DFT results

Pb2GeSn (No. 115) by vdW-DF-cx (remark: without LO-TO splitting) → top optical phonon 177 cm-1
CaF2 (Pnma) by PBE+D3(BJ) → volume 12 Å³/atom; vs experimental value: CaF2 (Fm-3m): volume 13.59 Å³/atom (298 K, diffraction)
Lu2MnAl (No. 57) by DFT (PBE) → net moment 0.0 μB/atom
Li2CdFeO3 (No. 136) by r2SCAN meta-GGA → net moment 0.0 μB/atom